GGA-PBEsol gives Zr2Sn (space group Cmmm) a formation energy of -0.5 eV per atom.
GGA-PBEsol predicts that Mg2CdZnS4 (space group P3m1) has a static dielectric constant of 8.
In experiments on CuInSe2 (I-42d), the volume is 24.24 Å³/atom (diffraction). GGA-PBEsol predicts that chalcopyrite CuInSe2 (space group I-42d) has a volume of 24 Å³ per atom.
PET-OMat-S (machine-learned potential) predicts that CdSn3Te4 (space group P4/mmm) has a formation energy of -0.3 eV per atom.
GGA-PBEsol predicts that AlZn<sub>2</sub>AgO<sub>4</sub> (space group I-42m, No. 121) has a formation energy of -1.6 eV per atom.
GGA-PBEsol gives MgPd2Ga (space group P4/mmm) a formation energy of -0.7 eV per atom.
MACE-MPA-0 (machine-learned potential) predicts that W<sub>2</sub>TaHfSi<sub>2</sub> (space group Fmm2, No. 42) has a bulk modulus of 245 GPa.
GGA-PBEsol gives CdScCsBr<sub>6</sub> (space group P312, No. 149) a shear modulus (Hill average) of 4.91 GPa, a Young's modulus (Hill average) of 13.15 GPa, an elastic constant C11 of 25.38 GPa, an elastic constant C12 of 12.46 GPa and an elastic constant C13 of 10.12 GPa.
SevenNet-0 (machine-learned potential) gives TaPO (space group P2<sub>1</sub>/c, No. 14) (remark: without LO-TO splitting) a highest zone-center phonon of 590 cm⁻¹.
GGA-PBEsol predicts that IrMnHf<sub>2</sub> (space group Fm-3m, No. 225) has a Poisson's ratio (Hill average) of 0.306, a longitudinal speed of sound in a polycrystal of 4.624 km/s, a transverse speed of sound in a polycrystal of 2.443 km/s and an elastic Debye temperature of 322.3 K.
r²SCAN gives CsAlSeS (space group Ama2) (+0.5% uniaxial strain along [001]) a lowest optical phonon at the zone centre (negative if imaginary) of 28.32 cm⁻¹, a mean electronic relative permittivity of 3.170 and a long-wavelength refractive index (mean over directions) of 1.780.
GGA-PBEsol gives ZrKCs<sub>2</sub>OH<sub>5</sub> (space group I4mm, No. 107) (-0.5% uniaxial strain along [100]) an energy relative to the unstrained cell of 0.048 meV/atom and a uniaxial stress, positive in tension of -0.155 GPa.
When MgSO4 (orthorhombic) is measured, the density is 2.908 g/cm³ (calculated from unit cell, X-ray). r²SCAN predicts that MgSO<sub>4</sub> (space group Pmn2<sub>1</sub>, No. 31) has a density of 3.148 g/cm³, a mean distance to the nearest neighbour of 1.566 Å, a lattice constant a of 5.884 Å, a lattice constant b of 4.685 Å, a lattice constant c of 4.606 Å and a mean distance from the Mg site to its 6 nearest neighbours of 2.106 Å.
LDA gives BiSrBaI (space group R3m, No. 160) a volume of 40 Å³ per atom.
HSE predicts that ZnNa<sub>4</sub>P<sub>2</sub> (space group R-3m, No. 166) has a volume of 25 Å³ per atom.
r²SCAN-L predicts that AlHfS (space group P4/nmm, No. 129) has a density of states within about 0.2 eV of the Fermi level of 0.324 states/eV per atom.
GGA-PBEsol predicts that PbCoF<sub>6</sub> (space group R-3, No. 148) (remark: without LO-TO splitting) has a highest zone-center phonon of 430 cm⁻¹.
r²SCAN+D3(BJ) predicts that Sb2SnSe5 (space group P1) has a lowest optical phonon at the zone centre (negative if imaginary) of 36.41 cm⁻¹.
r²SCAN predicts that LaCsO<sub>2</sub> (space group P6<sub>3</sub>/mmc, No. 194) has a volume of 21 Å³ per atom.
HSE gives V2Al (space group Cmcm) a volume of 14 Å³ per atom.
HSE predicts that Ga<sub>3</sub>In<sub>2</sub>NAs<sub>4</sub> (space group R3m, No. 160) (+3% biaxial strain in the (0001) plane, other dimensions held) has a computed band gap of 0.0 eV.
r²SCAN predicts that Hf2ZrTiSi2 (space group Fmm2) has a formation energy of -0.8 eV per atom.
vdW-DF-cx predicts that La2Pd2GeAs (space group P-6m2) (at 2 GPa) has a density of states within about 0.2 eV of the Fermi level of 0.620 states/eV per atom.
AK13 predicts that ZnPbS<sub>2</sub> (space group Pmn2<sub>1</sub>, No. 31) (at 1 GPa) has a computed band gap of 1.4 eV.